Within HISS, Rh4NiCu5 (P3m1) (+1% biaxial strain in the (0001) plane) is found to have an electronic density of states near the Fermi level (within about 0.2 eV) of 0.286 states/eV per atom, a spin polarisation near the Fermi level of -13.56 % and a highest spin magnetic moment among all atomic sites of 1.434 Bohr magnetons. Within LAK, MgNi2Ga (Fm-3m, no. 225) (cell parameters taken from MgPd2Ga) is found to have an electronic density of states near the Fermi level (within about 0.2 eV) of 0.296 states/eV per atom, an average Fermi velocity of 7.311 10⁵ m/s, a spin polarisation near the Fermi level of 1.36 % and a highest spin magnetic moment among all atomic sites of 0.727 Bohr magnetons. Within vdW-DF3-opt2, TiVGe2Si2 (F222) is found to have an electronic density of states near the Fermi level (within about 0.2 eV) of 0.380 states/eV per atom. CuAl2-type iron digermanide (strained +3% in shear between [110] and [001]) was studied in DFT-PBEsol, where its electronic density of states near the Fermi level (within about 0.2 eV) equals 0.484 states/eV per atom, its spin polarisation near the Fermi level equals -25.76 %, its highest spin magnetic moment among all atomic sites equals 1.171 Bohr magnetons, its strain energy equals 2.397 meV atom⁻¹ and its σ_shear equals 1.878 GPa. As measured, unstrained FeGe2 (I4/mcm) has an ordered moment of 1.2 μB (for Fe). TiNiGe (P-62m, no. 189) (at p = 5 GPa) was studied in DFT-PBEsol, where its electronic density of states near the Fermi level (within about 0.2 eV) equals 0.652 states/eV per atom. Within WC, CuInSn (P4mm) (at 1 GPa) is found to have an electronic density of states near the Fermi level (within about 0.2 eV) of 0.409 states/eV per atom. Within DFT-r2SCAN, Cu2Ge2SSe3 (Cmmm) (on the lattice of Sn2Ge2SSe3) is found to have an electronic density of states near the Fermi level (within about 0.2 eV) of 0.778 states/eV per atom. γ-zirconium monohydride ((001) biaxial strain, ε = -0.8%) was studied in DFT (LDA), where its electronic density of states near the Fermi level (within about 0.2 eV) equals 0.564 states/eV per atom, its strain energy equals 0.831 meV atom⁻¹ and its mean in-plane stress σ_∥ (positive = tensile) equals -1.117 GPa. Within DFT-PBEsol, Co2Ag2Cu3 (R3m, no. 160) (at p = 9 GPa) is found to have an electronic density of states near the Fermi level (within about 0.2 eV) of 0.764 states/eV per atom, a spin polarisation near the Fermi level of -59.61 % and a highest spin magnetic moment among all atomic sites of 1.576 Bohr magnetons. Within PBEsol+SOC, SrRu2Pb2 (I4/mmm, no. 139) (cell parameters taken from SrRu2Ge2) is found to have an electronic density of states near the Fermi level (within about 0.2 eV) of 0.528 states/eV per atom. Cu4AgSn (C2) was studied in HSE12s, where its electronic density of states near the Fermi level (within about 0.2 eV) equals 0.214 states/eV per atom. ZrMoCN (R3m, no. 160) was studied in DFT (LDA), where its electronic density of states near the Fermi level (within about 0.2 eV) equals 0.381 states/eV per atom and its average Fermi velocity equals 4.906 10⁵ m/s.